Calculated properties

| Crystal | Space group | Case | experiment | Method | Remark | Result |
|---|---|---|---|---|---|---|
| Ni₄Ca₄Ge₃ | #63 | - | - | DFT (r2SCAN) | - | ρ 4.83 g/cm³; energy above the convex hull of competing phases -10 meV/atom; energy of cohesion 4.04 eV/atom; density of states at the Fermi level 0.42 per eV per atom |
| CrTlP₂O₇ | #14 | - | - | Boltzmann equation in r2SCAN+U | without scattering by spins | κ_lat anisotropy ratio (max/min) at 300 K from BTE calculations using r2SCAN with a Hubbard U correction 1.31; κ_lat along the lowest-conductivity axis (T = 300 K, BTE, r²SCAN+U) 1.23 W/m·K; average lattice thermal conductivity at 300 K (r2SCAN+U) 1.41 W/m·K |
| PdHo₂RaO₅ | #127 | - | - | PBEsol, with the gap widened to HSE06's | 4f levels left out | electronic part of the relative permittivity after widening the bandgap to that of HSE06 4.7; static dielectric constant ε0 with a scissor correction to the HSE06 gap 33.6 |
| Ga₂Hg₅S₈ | #119 | - | - | r2SCAN+rVV10 | - | computed bandgap energy 0.87 eV |
| LuGaO3 | P63cm | - | - | a fit to the RPA's screening (on r2SCAN's bands) | - | inverse screening radius 1.46 Å⁻¹ |
| Au₅Ag₃ | #65 | gap: HSE06 | - | Meep, on r2SCAN | - | mask-induced best-focus difference between two pitches 8.0 nm; image contrast of the mask's dense lines 97.7 % |
| In₂GeS | #122 | - | - | r2SCAN+rVV10 | - | volume per atom 27.4 Å³/atom |
| As₃Se₂ | #166 | (011̄5) slab | - | r2SCAN+rVV10 | perhaps lowered by a distortion | surface energy γ 0.22 J/m² |
| NbTe₅ | #63 | - | - | r2SCAN, for the best-conducting or the mean polarisation | above a zero of ε1 at 1.41 eV that is too damped to count | lowest plasmon energy for the most conductive or the average polarisation 17.85 eV |
| 2H-AlCuO₂ | - | - | volume 9.99 Å³/atom (diffraction) | DFT (r2SCAN) | - | volume per atom 9.9 Å³/atom |
| CoYSi₂ | #63 | - | - | phonons alone in r2SCAN, at 300 K | - | electron mean free path at 300 K 5.4 nm; intrinsic (phonon-limited) resistivity ρ at 300 K 24.40 μΩ·cm |
| ordered GeSe₀.₅S₀.₅ | #11 | - | - | DD-r2SCANH with spin-orbit coupling | - | difference between the lowest direct and fundamental band gaps (E_dir − Eg) in DD-r2SCANH 0.14 eV |
| LiBC | #194 | - | - | fully quasi-harmonic phonons in HSE06 (with r2SCAN's k-mesh correction) | - | average linear thermal expansion coefficient at 300 K (HSE06, full QHA) 9.7 ppm/K |
| Cu₂Mg₄Ca | #136 | - | - | DFT (r2SCAN) | - | volume per atom 20.9 Å³/atom |
| ZnCu₂SiTe₃S | #8 | - | - | hybrid DFT (HSE06) | - | computed smallest direct band-gap energy Eg,dir 1.30 eV; bandgap calculated with spin–orbit coupling (SOC) 1.01 eV |
| IrKSi | #129 | (001) slab | - | r2SCAN+rVV10 | - | E_vac − EF 1.91 eV |
| Pd7Se2 | P21/c | - | - | r2SCAN+rVV10 | - | median-to-maximum ratio of the plasma frequencies along the three principal axes 0.99; α_sol (flat surface) 43 %; daylight transmittance at a film thickness of 10 nm 27 %; localised surface plasmon Q factor (−ε1/ε2) for 633 nm light 0.06; power reflection coefficient at 633 nm 53 %; difference in %R between polarizations (λ = 633 nm) 3 points |
| AgCuSe2 | C2/m | - | - | r2SCAN+rVV10 | without scattering by electrons; metallic, and in good metals electrons carry most of the heat; the lattice part leaves out scattering by electrons, so may be too high | lattice thermal conductivity along the a axis at 300 K from the Boltzmann transport equation with r2SCAN 0.92 W/m·K; r2SCAN lattice thermal conductivity κL in the b direction at 300 K from the phonon Boltzmann equation 2.39 W/m·K; κL along c at 300 K (r2SCAN-BTE) 1.54 W/m·K; r2SCAN-BTE orientationally averaged lattice thermal conductivity at 300 K in the isotopically pure limit 1.61 W/m·K; maximum directional lattice thermal conductivity at 300 K from the Boltzmann transport equation with r2SCAN 2.39 W/m·K |
| TaTe₅ | #63 | - | - | r2SCAN+rVV10 | - | total magnetic moment per atom 0.00 μ_B/atom |
| Zn(C₂H₅N₅)(CO₃) | #33 | - | - | an optimally tuned hybrid (PBE-based) | - | tuned SR EXX fraction 38.6 %; Wannier spread Ω of the orbital used for tuning 4.66 Å² |
| Au₄Mn | #87 | (301) slab | - | DFT (r2SCAN) | - | surface energy γ 1.13 J/m² |
| Zn₄Pt₂Ac | #136 | - | - | r2SCAN, from the Fermi surface | - | ⟨ħω_p⟩ 4.68 eV |
| Al2TeSe | P-6m2 | - | - | r2SCAN+rVV10 | - | bulk modulus K 28 GPa |
| Cu2WO4 | P-1 | - | - | hybrid DFT (HSE06) | - | enthalpy of formation -1.39 eV/atom |
| W₂Li₂O₇ | #2 | - | - | DFT (r2SCAN) | - | electronic dielectric permittivity εel (r2SCAN meta-GGA) 3.48 |
| FeTi₅Sb₂ | #140 | - | - | DFT (r2SCAN) | - | median-to-maximum ratio of the plasma frequencies along the three principal axes 0.63; α_sol (flat surface) 45 %; daylight transmittance at a film thickness of 200 nm 0.00 %; localised surface plasmon Q factor (−ε1/ε2) for 555 nm light 0.00; power reflection coefficient at 555 nm 50 %; difference in %R between polarizations (λ = 555 nm) 3 points |
| AlInSe₃ | #169 | - | - | r2SCAN+rVV10 | - | energy separation to the next conduction band at the CBM 0.34 eV; closest approach in energy of the top valence band to the next lower band around the VBM 0.00 eV; smallest principal effective mass of holes 0.75 mₑ; largest principal effective mass of holes 4.22 mₑ; depth of the highest opposite-spin valence state below the valence band maximum 0.00 eV; vertical energy spacing from the valence band edge to the next band below 0.06 eV |
| Tl₂AuLi₃ | #123 | - | - | DFT (r2SCAN) | - | volume per atom 18.5 Å³/atom |
| BaGeSi3O9 | P-6c2 | - | - | hybrid DFT (HSE06) | - | computed smallest direct band-gap energy Eg,dir 6.21 eV; bandgap calculated with spin–orbit coupling (SOC) 5.99 eV |
| HgMg₂O₃ | #164 | (101̄2) slab | - | DFT (r2SCAN) | - | surface energy γ 0.75 J/m² |
| Mo₂MgO₄ | #227 | - | - | r2SCAN+U with independent particles and r2SCAN+U's gap | - | constringence 21.8; ion-clamped dielectric constant within the independent-particle approximation (IPA) 4.57; α(589 nm) 0.00 per μm; maximum theoretical power conversion efficiency (PCE) of a solar absorber layer 100 nm thick 0.4 % |
| ZnZr₆Sb₂ | #189 | - | - | DFT (r2SCAN) | - | shear modulus μ 65 GPa; Young's modulus 165 GPa |